First-principles data

* trigonal Al1 B1 Ga2 Sb4 (P3m1): DFT-HSE06 mean atomic volume 26.2 Å3/atom
* tetragonal C1 Si1 (P4₂/mnm), biaxially strained by +0.8% in the (001) plane: WC mean atomic volume 11.0 Å3/atom [experimental value: unstrained C1 Si1 (R3m): volume = 10.33 Å³/atom (diffraction)]